Simulation summary

zinc-blende GaN (F-43m); SevenNet-0 (machine-learned potential) (remark: without LO-TO splitting); highest phonon wavenumber at q = 0 (without LO–TO splitting) 471 1/cm [measured: highest zone-centre phonon 552 cm⁻¹]
B4N3P (Pmm2, orthorhombic); PET-MAD-S 1.6 (machine-learned potential) (remark: without LO-TO splitting); highest phonon wavenumber at q = 0 (without LO–TO splitting) 1081 1/cm